Relaxed structures from a DFT study of Re on Zn's site in ZnSe (F-43m)

They can include metastable forms and reference structures, such as a clean host or a free molecule. Learned potentials proposed many of the starting structures, and made any amorphous part.

A periodic cell (ReSe27Zn26, charge +3, atomic moments summing to 1.7 μB), relaxed in r2SCAN:
54
Lattice="-8.4998 0 8.4998 0 8.4998 8.4998 -8.4998 8.4998 0" pbc="T T T"
Zn -2.922 2.926 0.117
Zn -5.597 5.603 0.094
Zn -5.659 2.849 2.842
Zn -2.848 5.665 2.848
Zn -2.906 0.103 2.907
Zn -0.111 2.923 2.918
Zn -8.408 5.601 2.903
Zn -5.591 8.412 2.909
Se -4.247 4.243 4.252
Se -7.088 7.089 4.272
Se -9.904 9.902 4.277
Zn -5.59 0.104 5.591
Zn -8.387 2.925 5.58
Zn -0.093 5.603 5.596
Zn -2.916 8.407 5.584
Zn -2.838 2.849 5.66
Zn -11.312 5.693 5.688
Zn -5.652 5.663 5.651
Zn -8.495 8.499 5.704
Zn -5.693 11.317 5.692
Se -7.091 4.278 7.092
Se -9.912 7.085 7.086
Se -4.272 7.09 7.09
Se -12.721 9.903 7.095
Se -7.087 9.912 7.088
Se -9.904 12.725 7.094
Zn -5.583 2.921 8.387
Zn -2.902 5.603 8.405
Zn -8.5 5.711 8.499
Zn -11.295 8.499 8.504
Zn -5.705 8.501 8.496
Zn -8.499 11.301 8.501
Re -8.492 16.949 8.508
Se -15.652 9.86 9.84
Se -9.907 4.277 9.91
Se -12.726 7.09 9.912
Se -7.085 7.085 9.914
Se -9.912 9.912 9.913
Se -4.277 9.902 9.908
Se -12.749 12.747 9.935
Se -7.091 12.724 9.909
Se -9.893 15.618 9.887
Zn -5.688 5.692 11.311
Zn -8.503 8.5 11.294
Zn -11.308 11.317 11.306
Se -9.91 7.091 12.728
Se -7.093 9.903 12.723
Se -12.75 9.955 12.749
Se -9.939 12.747 12.749
Se -12.748 15.566 12.75
Se -15.562 12.747 12.751
Se -12.75 12.747 15.562
Se -15.606 15.618 15.612
Se -9.836 9.847 15.673

A periodic cell (ReSe27Zn26, charge +1), relaxed in r2SCAN with forces of up to 0.31 eV/Å left:
54
Lattice="-8.4998 0 8.4998 0 8.4998 8.4998 -8.4998 8.4998 0" pbc="T T T"
Zn -2.858 2.867 0.042
Zn -5.633 5.641 0.041
Zn -5.662 2.841 2.838
Zn -2.839 5.669 2.839
Zn -2.858 0.04 2.858
Zn -0.038 2.865 2.855
Zn -8.459 5.638 2.869
Zn -5.634 8.47 2.864
Se -4.25 4.247 4.251
Se -7.08 7.085 4.258
Se -9.912 9.913 4.257
Zn -5.642 0.041 5.641
Zn -8.46 2.864 5.644
Zn -0.04 5.645 5.636
Zn -2.864 8.468 5.637
Zn -2.837 2.841 5.661
Zn -11.326 5.68 5.673
Zn -5.663 5.669 5.661
Zn -8.501 8.506 5.677
Zn -5.678 11.334 5.676
Se -7.083 4.26 7.085
Se -9.917 7.083 7.084
Se -4.26 7.085 7.083
Se -12.741 9.913 7.086
Se -7.084 9.914 7.085
Se -9.915 12.739 7.084
Zn -5.645 2.864 8.459
Zn -2.863 5.646 8.46
Zn -8.5 5.687 8.498
Zn -11.323 8.508 8.499
Zn -5.679 8.507 8.501
Zn -8.5 11.331 8.5
Re -8.492 16.969 8.497
Se -9.914 4.261 9.916
Se -12.739 7.085 9.919
Se -7.083 7.083 9.918
Se -15.601 9.895 9.898
Se -9.914 9.915 9.916
Se -4.257 9.913 9.916
Se -12.75 12.746 9.919
Se -7.082 12.739 9.918
Se -9.906 15.582 9.913
Zn -5.673 5.68 11.324
Zn -8.499 8.508 11.322
Zn -11.325 11.333 11.321
Se -9.917 7.085 12.741
Se -7.084 9.914 12.743
Se -15.577 12.748 12.75
Se -12.748 9.936 12.752
Se -9.924 12.742 12.753
Se -12.75 15.58 12.751
Se -9.898 9.898 15.605
Se -12.747 12.746 15.576
Se -15.584 15.58 15.592

A periodic cell (ReSe27Zn26, charge +1, atomic moments summing to 1.7 μB), relaxed in r2SCAN:
54
Lattice="-8.4998 0 8.4998 0 8.4998 8.4998 -8.4998 8.4998 0" pbc="T T T"
Zn -5.67 5.676 0.031
Zn -2.836 0.038 2.842
Zn -5.669 2.842 2.831
Zn -2.826 5.624 2.819
Zn -8.464 5.672 2.849
Zn -0.026 2.861 2.878
Zn -5.587 8.418 2.922
Se -4.247 4.231 4.253
Se -7.077 7.059 4.287
Se -9.903 9.909 4.266
Zn -8.476 2.867 5.616
Zn -0.036 5.672 5.65
Zn -2.913 8.423 5.58
Zn -5.663 0.038 5.657
Zn -2.829 2.841 5.67
Zn -5.671 5.624 5.685
Zn -11.334 5.692 5.671
Zn -8.493 8.501 5.69
Zn -5.676 11.338 5.679
Se -7.095 4.208 7.107
Se -9.913 7.076 7.091
Se -4.268 7.063 7.082
Se -12.738 9.909 7.09
Se -7.08 9.917 7.09
Se -9.906 12.75 7.085
Re -8.5 0.146 8.498
Zn -8.5 5.672 8.499
Zn -2.827 5.677 8.47
Zn -11.323 8.501 8.504
Zn -5.676 8.502 8.496
Zn -14.129 11.34 8.496
Zn -8.498 11.336 8.501
Zn -2.877 11.346 8.503
Se -9.902 4.209 9.895
Se -12.726 7.061 9.922
Se -7.084 7.077 9.91
Se -9.916 9.917 9.912
Se -4.257 9.91 9.913
Se -12.736 12.767 9.919
Se -7.088 12.75 9.918
Se -9.861 15.648 9.868
Se -15.507 9.838 10.001
Zn -5.666 5.691 11.326
Zn -8.504 8.503 11.31
Zn -11.325 11.337 11.318
Se -9.919 7.063 12.717
Se -12.75 9.942 12.749
Se -7.093 9.91 12.737
Se -9.929 12.767 12.739
Se -12.749 15.602 12.75
Se -15.572 12.765 12.759
Se -9.995 9.855 15.497
Se -12.764 12.769 15.578
Se -15.633 15.647 15.636

A periodic cell (ReSe27Zn26, charge -1), relaxed in r2SCAN with forces of up to 0.25 eV/Å left:
54
Lattice="-8.4998 0 8.4998 0 8.4998 8.4998 -8.4998 8.4998 0" pbc="T T T"
Zn -8.495 5.704 2.805
Se -4.231 4.216 4.252
Se -7.049 7.055 4.264
Se -9.892 9.897 4.253
Zn -2.913 8.383 5.571
Zn -5.669 5.621 5.678
Zn -8.473 8.485 5.66
Zn -11.308 11.32 5.675
Se -7.07 4.189 7.098
Se -4.251 7.031 7.093
Se -9.896 7.064 7.09
Se -12.736 9.899 7.089
Se -7.063 9.905 7.084
Se -9.897 12.746 7.086
Zn -8.491 5.631 8.494
Zn -14.189 5.708 8.491
Zn -11.33 8.485 8.507
Zn -5.65 8.493 8.494
Zn -8.476 11.346 8.503
Zn -2.872 11.343 8.491
Zn -11.261 14.209 8.543
Zn -14.164 11.275 8.562
Se -9.768 15.668 9.833
Se -9.886 4.187 9.912
Se -12.721 7.052 9.932
Se -7.076 7.061 9.908
Se -15.579 9.787 9.913
Se -9.901 9.906 9.912
Se -4.231 9.887 9.92
Se -7.056 12.735 9.929
Se -12.726 12.751 9.912
Zn -11.304 5.619 11.31
Zn -14.133 8.5 11.35
Zn -8.494 8.494 11.329
Zn -16.924 11.28 11.329
Zn -11.319 11.337 11.338
Zn -5.654 11.307 11.33
Zn -14.144 14.165 11.338
Zn -11.264 16.95 11.296
Se -9.893 7.032 12.73
Se -12.742 9.93 12.742
Se -9.917 12.774 12.725
Se -12.738 15.599 12.748
Se -7.065 9.885 12.751
Se -15.566 12.753 12.761
Zn -8.488 11.348 14.107
Zn -14.141 11.34 14.167
Zn -16.944 14.211 14.219
Zn -11.33 14.169 14.159
Zn -14.195 16.95 14.22
Se -10.132 10.001 15.343
Se -12.76 12.776 15.577
Se -15.662 15.673 15.716
Re -8.669 8.76 16.82

A periodic cell (ReSe27Zn26, charge -1, atomic moments summing to 1.5 μB), relaxed in r2SCAN:
54
Lattice="-8.4998 0 8.4998 0 8.4998 8.4998 -8.4998 8.4998 0" pbc="T T T"
Se -7.08 7.069 4.242
Se -9.911 9.904 4.229
Se -4.249 4.233 4.251
Zn -8.496 8.503 5.649
Zn -5.665 5.674 5.67
Zn -11.34 11.303 5.664
Zn -8.49 14.167 5.691
Se -7.079 4.248 7.086
Se -9.919 7.085 7.082
Se -4.232 7.071 7.083
Se -12.777 9.903 7.09
Se -7.074 9.907 7.079
Se -9.923 12.72 7.075
Re -8.497 0.085 8.501
Zn -8.5 5.67 8.5
Zn -11.354 8.503 8.503
Zn -5.644 8.502 8.496
Zn -14.171 11.347 8.534
Zn -8.499 11.334 8.5
Zn -11.298 14.171 8.513
Zn -5.699 14.17 8.486
Se -9.83 15.568 9.844
Se -9.917 4.248 9.917
Se -12.765 7.071 9.918
Se -7.079 7.085 9.919
Se -9.922 9.907 9.923
Se -4.221 9.904 9.913
Se -7.074 12.721 9.926
Se -12.739 12.766 9.921
Se -15.55 9.945 9.962
Zn -11.334 5.674 11.329
Zn -14.169 8.516 11.336
Zn -11.341 11.346 11.339
Zn -5.661 11.304 11.335
Zn -16.975 11.353 11.334
Zn -14.154 14.18 11.342
Zn -8.51 14.166 11.31
Zn -11.274 16.942 11.277
Zn -8.503 8.503 11.351
Se -12.749 9.928 12.75
Se -9.926 12.764 12.744
Se -9.918 7.069 12.76
Se -7.085 9.905 12.773
Se -15.574 12.765 12.757
Se -12.749 15.62 12.75
Zn -11.331 8.519 14.163
Zn -14.16 11.347 14.159
Zn -8.524 11.355 14.165
Zn -11.345 14.181 14.156
Zn -14.225 16.942 14.222
Se -9.948 9.949 15.541
Se -12.758 12.765 15.577
Se -15.665 15.567 15.658
Zn -11.33 11.35 16.967

A periodic cell (ReSe27Zn26, charge -3, atomic moments summing to 1.4 μB), relaxed in r2SCAN with forces of up to 0.16 eV/Å left:
54
Lattice="-8.4998 0 8.4998 0 8.4998 8.4998 -8.4998 8.4998 0" pbc="T T T"
Zn -8.462 11.258 2.839
Zn -5.605 8.447 2.894
Se -4.249 4.239 4.25
Se -7.093 7.037 4.26
Se -9.939 9.896 4.264
Zn -2.892 8.451 5.606
Zn -5.697 5.64 5.704
Zn -8.497 8.491 5.65
Zn -11.319 11.345 5.689
Se -7.089 4.181 7.096
Se -4.25 7.04 7.099
Se -9.916 7.053 7.086
Se -12.745 9.893 7.063
Se -7.082 9.911 7.083
Se -9.912 12.78 7.089
Re -8.507 0.428 8.494
Zn -8.501 5.619 8.498
Zn -11.352 8.492 8.501
Zn -5.649 8.495 8.496
Zn -14.181 11.247 8.537
Zn -2.817 11.254 8.473
Zn -8.5 11.37 8.499
Zn -11.245 14.249 8.615
Se -9.783 15.778 9.796
Se -9.899 4.18 9.914
Se -12.742 7.038 9.905
Se -7.087 7.057 9.912
Se -9.918 9.911 9.915
Se -4.253 9.892 9.939
Se -12.745 12.753 9.896
Se -7.088 12.78 9.91
Se -15.447 9.899 10.068
Zn -11.297 5.639 11.3
Zn -8.505 8.494 11.348
Zn -5.683 11.345 11.307
Zn -11.349 11.361 11.34
Zn -14.158 14.13 11.34
Zn -8.604 14.246 11.252
Zn -11.287 16.908 11.294
Se -9.901 7.039 12.746
Se -12.75 9.941 12.749
Se -7.057 9.895 12.737
Se -9.91 12.756 12.733
Se -12.752 15.562 12.748
Se -15.593 12.758 12.765
Zn -8.524 11.269 14.159
Zn -14.152 11.362 14.157
Zn -11.348 14.127 14.154
Zn -14.212 16.908 14.208
Zn -16.89 14.251 14.255
Se -10.059 9.925 15.42
Se -12.755 12.75 15.601
Se -15.707 15.778 15.715
Zn -14.247 14.245 16.89

A periodic cell (ReSe27Zn26, charge -2, atomic moments summing to 0.7 μB), relaxed in r2SCAN with forces of up to 0.19 eV/Å left:
54
Lattice="-8.4998 0 8.4998 0 8.4998 8.4998 -8.4998 8.4998 0" pbc="T T T"
Zn -5.631 8.48 2.859
Se -4.236 4.218 4.246
Se -9.902 9.893 4.244
Se -7.07 7.04 4.251
Zn -2.897 8.418 5.579
Zn -8.476 8.485 5.649
Zn -5.675 5.63 5.681
Zn -11.319 11.309 5.672
Se -7.074 4.19 7.095
Se -4.241 7.029 7.088
Se -9.9 7.061 7.085
Se -12.75 9.891 7.084
Se -7.062 9.901 7.08
Se -9.904 12.732 7.077
Re -8.583 0.351 8.41
Zn -8.491 5.628 8.497
Zn -11.34 8.484 8.505
Zn -5.634 8.489 8.492
Zn -8.483 11.342 8.5
Zn -14.158 11.289 8.564
Zn -11.244 14.206 8.555
Se -9.759 15.698 9.777
Se -9.891 4.187 9.908
Se -12.74 7.043 9.912
Se -7.072 7.062 9.911
Se -9.907 9.9 9.917
Se -4.224 9.889 9.922
Se -7.064 12.735 9.92
Se -12.722 12.759 9.913
Se -15.515 9.862 9.981
Zn -11.305 5.63 11.299
Zn -8.497 8.487 11.344
Zn -16.928 11.292 11.334
Zn -11.33 11.342 11.342
Zn -5.662 11.306 11.323
Zn -14.138 14.157 11.342
Zn -8.542 14.209 11.266
Zn -11.248 16.924 11.272
Se -9.897 7.025 12.735
Se -12.75 9.931 12.733
Se -9.912 12.764 12.729
Se -12.736 15.603 12.749
Se -7.066 9.886 12.755
Se -15.563 12.757 12.76
Zn -8.512 11.318 14.142
Zn -14.138 11.343 14.157
Zn -16.927 14.203 14.23
Zn -11.336 14.153 14.152
Zn -14.221 16.92 14.234
Se -10.093 9.953 15.379
Se -12.755 12.765 15.58
Se -15.721 15.698 15.723
Zn -14.225 14.213 16.939
Zn -11.334 11.31 16.965

A periodic cell (ReSe27Zn26, charge -2, atomic moments summing to 2.2 μB), relaxed in r2SCAN with forces of up to 0.27 eV/Å left:
54
Lattice="-8.4998 0 8.4998 0 8.4998 8.4998 -8.4998 8.4998 0" pbc="T T T"
Re -0.094 0.09 0.09
Se -4.235 4.24 4.236
Se -7.067 7.062 4.231
Se -9.91 9.9 4.229
Zn -8.491 8.497 5.634
Zn -5.663 5.664 5.668
Zn -11.308 11.325 5.654
Se -7.067 4.215 7.07
Se -9.903 7.069 7.072
Se -4.225 7.065 7.074
Se -12.739 9.907 7.057
Se -7.067 9.906 7.067
Se -9.903 12.746 7.065
Zn -8.488 5.639 8.486
Zn -11.342 8.499 8.487
Zn -5.637 8.5 8.489
Zn -14.154 11.296 8.526
Zn -8.489 11.352 8.488
Zn -11.304 14.159 8.52
Se -9.901 4.224 9.906
Se -12.738 7.057 9.9
Se -7.073 7.071 9.902
Se -9.906 9.909 9.906
Se -4.224 9.897 9.912
Se -12.75 12.742 9.911
Se -7.061 12.745 9.903
Se -9.931 15.526 9.944
Se -15.529 9.925 9.956
Zn -11.304 5.667 11.308
Zn -14.142 8.513 11.316
Zn -8.49 8.501 11.341
Zn -16.955 11.302 11.304
Zn -11.334 11.345 11.329
Zn -5.654 11.322 11.306
Zn -14.152 14.158 11.337
Zn -8.513 14.152 11.311
Zn -11.305 16.947 11.308
Se -9.897 7.059 12.743
Se -12.74 9.925 12.741
Se -7.054 9.905 12.74
Se -9.917 12.74 12.748
Se -15.573 12.752 12.745
Se -12.761 15.581 12.758
Zn -11.313 8.518 14.145
Zn -8.522 11.303 14.148
Zn -14.144 11.355 14.144
Zn -11.342 14.156 14.148
Zn -16.915 14.205 14.203
Zn -14.214 16.919 14.214
Se -9.949 9.934 15.524
Se -12.743 12.75 15.575
Se -15.667 15.648 15.668
Zn -14.201 14.205 16.914
Zn -11.3 11.302 16.957

A periodic cell (ReSe27Zn26, atomic moments summing to 0.8 μB), relaxed in r2SCAN:
54
Lattice="-8.4998 0 8.4998 0 8.4998 8.4998 -8.4998 8.4998 0" pbc="T T T"
Zn -2.82 5.638 2.824
Zn -8.494 5.689 2.826
Zn -11.319 8.498 2.823
Zn -5.617 8.46 2.884
Zn -8.483 11.327 2.853
Se -4.247 4.234 4.253
Se -7.075 7.064 4.27
Se -9.912 9.908 4.256
Zn -2.886 8.46 5.612
Zn -5.674 5.638 5.681
Zn -11.335 5.681 5.666
Zn -14.178 8.498 5.68
Zn -8.495 8.502 5.67
Zn -11.329 11.335 5.672
Se -7.092 4.21 7.095
Se -9.911 7.076 7.089
Se -4.261 7.066 7.082
Se -12.746 9.908 7.088
Se -7.082 9.917 7.085
Se -9.914 12.754 7.085
Re -8.513 0.12 8.488
Zn -14.177 5.691 8.504
Zn -8.5 5.658 8.499
Zn -2.818 5.693 8.501
Zn -11.331 8.503 8.504
Zn -5.669 8.504 8.497
Zn -14.151 11.325 8.518
Zn -8.499 11.348 8.5
Zn -2.86 11.336 8.486
Se -9.904 4.21 9.908
Se -12.732 7.065 9.924
Se -7.085 7.076 9.913
Se -9.915 9.917 9.916
Se -4.249 9.907 9.916
Se -12.74 12.762 9.916
Se -7.08 12.752 9.919
Se -9.854 15.633 9.868
Se -15.526 9.863 9.977
Zn -5.665 5.68 11.333
Zn -8.503 8.504 11.329
Zn -11.33 11.344 11.328
Zn -5.668 11.334 11.33
Se -9.918 7.066 12.736
Se -12.75 9.939 12.749
Se -7.083 9.907 12.747
Se -9.922 12.766 12.738
Se -15.581 12.763 12.759
Se -12.749 15.599 12.751
Zn -8.511 11.338 14.135
Zn -8.499 5.692 14.179
Zn -14.171 11.345 14.17
Se -9.989 9.896 15.504
Se -12.761 12.766 15.58
Se -15.634 15.634 15.644

A periodic cell (ReSe27Zn26, atomic moments summing to 2.5 μB), relaxed in r2SCAN with forces of up to 0.28 eV/Å left:
54
Lattice="-8.4998 0 8.4998 0 8.4998 8.4998 -8.4998 8.4998 0" pbc="T T T"
Zn -8.463 5.635 2.849
Zn -2.846 5.67 2.83
Zn -5.652 8.498 2.86
Se -9.907 9.905 4.238
Se -4.249 4.232 4.251
Se -7.075 7.072 4.257
Zn -8.486 2.891 5.63
Zn -0.04 5.633 5.648
Zn -11.338 5.692 5.666
Zn -5.655 5.669 5.669
Zn -8.494 8.504 5.663
Zn -11.35 11.301 5.656
Se -7.083 4.26 7.086
Se -9.918 7.092 7.086
Se -4.234 7.075 7.082
Se -12.776 9.904 7.091
Se -7.073 9.905 7.082
Se -9.924 12.702 7.071
Re -8.489 0.064 8.508
Zn -11.348 2.877 8.498
Zn -5.651 2.877 8.5
Zn -8.5 5.688 8.499
Zn -11.349 8.503 8.503
Zn -5.651 8.503 8.496
Zn -8.499 11.319 8.5
Zn -11.32 14.143 8.477
Zn -5.679 14.142 8.518
Se -9.915 4.262 9.915
Se -12.764 7.074 9.918
Se -7.081 7.092 9.915
Se -9.924 9.905 9.918
Se -4.223 9.906 9.91
Se -7.074 12.705 9.929
Se -12.737 12.768 9.927
Se -9.862 15.522 9.888
Se -15.531 9.984 10
Zn -5.661 5.693 11.332
Zn -8.505 8.505 11.336
Zn -11.336 11.336 11.331
Zn -5.652 11.303 11.343
Zn -11.292 16.971 11.301
Zn -8.518 2.894 11.371
Se -9.923 7.073 12.743
Se -9.937 12.768 12.74
Se -12.746 9.928 12.753
Se -7.091 9.906 12.764
Se -15.561 12.769 12.761
Se -12.749 15.606 12.75
Zn -11.341 8.501 14.145
Zn -14.163 11.336 14.168
Zn -14.21 16.969 14.196
Se -9.959 9.98 15.514
Se -12.758 12.767 15.571
Se -15.638 15.518 15.61

A periodic cell (ReSe27Zn26, atomic moments summing to 4.2 μB), relaxed in r2SCAN with forces of up to 0.26 eV/Å left:
54
Lattice="-8.4998 0 8.4998 0 8.4998 8.4998 -8.4998 8.4998 0" pbc="T T T"
Zn -2.85 2.86 0.008
Zn -5.644 5.648 0.013
Zn -5.666 2.837 2.833
Zn -2.854 0.02 2.853
Zn -0.009 2.861 2.852
Zn -8.488 5.648 2.856
Zn -5.645 8.497 2.856
Se -4.249 4.245 4.251
Se -7.081 7.08 4.252
Se -9.914 9.915 4.253
Zn -5.647 0.02 5.645
Zn -8.492 2.859 5.649
Zn -0.014 5.649 5.644
Zn -2.852 8.498 5.646
Zn -2.835 2.837 5.666
Zn -11.331 5.675 5.669
Zn -5.666 5.672 5.665
Zn -8.499 8.505 5.667
Se -7.08 4.252 7.082
Se -9.915 7.083 7.086
Se -4.251 7.08 7.082
Se -12.747 9.915 7.085
Se -7.082 9.913 7.084
Se -9.916 12.743 7.083
Zn -5.647 2.862 8.49
Zn -2.855 5.649 8.486
Zn -8.5 5.673 8.499
Zn -11.334 8.505 8.501
Zn -5.667 8.505 8.498
Zn -8.5 11.336 8.499
Re -8.494 16.987 8.504
Se -9.917 4.252 9.919
Se -12.748 7.08 9.918
Se -7.085 7.082 9.916
Se -9.915 9.914 9.916
Se -4.251 9.916 9.916
Se -12.749 12.748 9.926
Se -7.082 12.743 9.918
Se -15.513 9.983 9.986
Se -9.99 15.505 9.992
Zn -11.335 5.672 11.334
Zn -5.669 5.676 11.33
Zn -8.501 8.505 11.332
Zn -11.332 11.338 11.332
Se -9.917 7.08 12.748
Se -7.084 9.915 12.748
Se -15.573 12.748 12.749
Se -12.747 9.926 12.752
Se -9.925 12.747 12.753
Se -12.749 15.575 12.75
Zn -14.167 11.338 14.167
Se -9.979 9.978 15.52
Se -15.507 15.504 15.509
Se -12.746 12.747 15.575

A periodic cell (ReSe27Zn26, charge +2, atomic moments summing to 0.9 μB), relaxed in r2SCAN with forces of up to 0.18 eV/Å left:
54
Lattice="-8.4998 0 8.4998 0 8.4998 8.4998 -8.4998 8.4998 0" pbc="T T T"
Zn -2.876 2.884 0.075
Zn -5.611 5.615 0.069
Zn -5.665 2.846 2.842
Zn -2.841 5.669 2.843
Zn -2.884 0.077 2.889
Zn -0.081 2.9 2.893
Zn -8.436 5.623 2.885
Zn -5.619 8.445 2.884
Se -4.249 4.247 4.251
Se -7.086 7.087 4.263
Se -9.905 9.908 4.269
Zn -5.615 0.076 5.611
Zn -8.418 2.901 5.605
Zn -0.066 5.622 5.613
Zn -2.881 8.444 5.615
Zn -2.835 2.846 5.658
Zn -11.323 5.684 5.683
Zn -5.659 5.668 5.657
Zn -8.497 8.503 5.695
Zn -5.677 11.325 5.687
Se -7.088 4.267 7.086
Se -9.917 7.083 7.085
Se -4.262 7.088 7.083
Se -12.734 9.91 7.085
Se -7.082 9.913 7.087
Se -9.907 12.734 7.085
Zn -5.624 2.885 8.427
Zn -2.888 5.617 8.431
Zn -8.5 5.701 8.499
Zn -11.312 8.505 8.499
Zn -5.688 8.505 8.5
Zn -8.5 11.316 8.5
Re -8.494 16.956 8.504
Se -9.909 4.268 9.915
Se -12.736 7.087 9.918
Se -7.082 7.082 9.916
Se -15.617 9.886 9.864
Se -9.916 9.914 9.913
Se -4.264 9.91 9.916
Se -12.754 12.742 9.923
Se -7.09 12.734 9.917
Se -9.93 15.599 9.882
Zn -5.677 5.685 11.315
Zn -8.502 8.505 11.304
Zn -11.323 11.325 11.312
Se -9.91 7.089 12.738
Se -7.093 9.909 12.734
Se -9.934 12.746 12.748
Se -12.749 9.938 12.75
Se -15.565 12.745 12.752
Se -12.748 15.571 12.751
Se -9.876 9.878 15.644
Se -12.742 12.741 15.577
Se -15.571 15.596 15.618

A periodic cell (ReSe27Zn26, charge +2, atomic moments summing to 2.6 μB), relaxed in r2SCAN with forces of up to 0.29 eV/Å left:
54
Lattice="-8.4998 0 8.4998 0 8.4998 8.4998 -8.4998 8.4998 0" pbc="T T T"
Zn -2.893 2.883 0.049
Zn -5.617 5.644 0.069
Zn -5.666 2.851 2.833
Zn -2.829 5.634 2.831
Zn -2.891 0.098 2.891
Zn -0.053 2.882 2.894
Zn -8.433 5.643 2.885
Zn -5.564 8.406 2.937
Se -4.247 4.235 4.253
Se -7.076 7.073 4.285
Se -9.9 9.909 4.276
Zn -5.609 0.098 5.607
Zn -8.448 2.888 5.599
Zn -0.066 5.645 5.617
Zn -2.936 8.412 5.562
Zn -2.832 2.85 5.668
Zn -5.668 5.634 5.671
Zn -11.32 5.687 5.68
Zn -8.492 8.498 5.699
Zn -5.682 11.33 5.684
Se -7.098 4.228 7.099
Se -9.913 7.077 7.088
Se -4.28 7.077 7.078
Se -12.726 9.909 7.099
Se -7.085 9.919 7.087
Se -9.907 12.748 7.092
Zn -5.612 2.878 8.449
Zn -2.882 5.645 8.431
Re -8.5 0.064 8.501
Zn -8.5 5.687 8.499
Zn -11.303 8.499 8.507
Zn -5.697 8.501 8.494
Zn -8.498 11.325 8.502
Se -9.899 4.229 9.901
Se -12.715 7.073 9.924
Se -7.086 7.077 9.913
Se -9.913 9.92 9.914
Se -4.27 9.912 9.902
Se -7.088 12.748 9.913
Se -12.743 12.756 9.927
Se -9.889 15.625 9.899
Se -15.521 9.825 9.981
Zn -5.68 5.687 11.318
Zn -8.506 8.501 11.3
Zn -11.318 11.329 11.314
Se -9.919 7.076 12.719
Se -7.097 9.911 12.727
Se -12.751 9.952 12.749
Se -9.933 12.759 12.74
Se -15.569 12.756 12.758
Se -12.749 15.578 12.75
Se -9.977 9.842 15.517
Se -12.757 12.759 15.57
Se -15.6 15.627 15.611

A periodic cell (ReSe27Zn26, charge +4, atomic moments summing to 0.9 μB), relaxed in r2SCAN with forces of up to 0.16 eV/Å left:
54
Lattice="-8.4998 0 8.4998 0 8.4998 8.4998 -8.4998 8.4998 0" pbc="T T T"
Zn -2.971 2.979 0.147
Zn -5.593 5.589 0.108
Zn -5.665 2.856 2.848
Zn -2.857 5.667 2.842
Zn -2.917 0.116 2.916
Zn -8.381 5.586 2.918
Zn -5.573 8.388 2.931
Zn -0.161 2.996 2.985
Se -4.248 4.244 4.249
Se -7.09 7.09 4.281
Se -9.898 9.897 4.28
Zn -8.348 2.996 5.509
Zn -2.947 8.38 5.549
Zn -5.584 0.116 5.577
Zn -2.836 2.856 5.649
Zn -0.127 5.58 5.571
Zn -11.318 5.712 5.687
Zn -5.647 5.665 5.651
Zn -8.493 8.5 5.713
Zn -5.699 11.31 5.697
Se -7.099 4.29 7.094
Se -9.918 7.092 7.083
Se -4.275 7.094 7.095
Se -12.724 9.9 7.095
Se -7.088 9.912 7.087
Se -9.904 12.714 7.094
Zn -5.547 2.968 8.356
Zn -2.916 5.584 8.383
Zn -8.502 5.732 8.496
Zn -11.293 8.503 8.5
Zn -5.713 8.505 8.493
Zn -8.5 11.292 8.499
Re -8.49 16.951 8.509
Se -15.65 9.818 9.814
Se -9.904 4.291 9.901
Se -12.73 7.095 9.901
Se -7.085 7.092 9.91
Se -9.916 9.912 9.907
Se -4.279 9.9 9.904
Se -7.095 12.715 9.906
Se -12.749 12.759 9.941
Se -9.907 15.643 9.859
Zn -5.69 5.709 11.304
Zn -8.511 8.5 11.279
Zn -11.312 11.311 11.291
Se -9.91 7.091 12.714
Se -7.104 9.897 12.717
Se -12.755 9.963 12.744
Se -9.963 12.765 12.731
Se -12.752 15.576 12.745
Se -15.547 12.763 12.76
Se -12.76 12.76 15.547
Se -15.603 15.638 15.627
Se -9.833 9.804 15.694
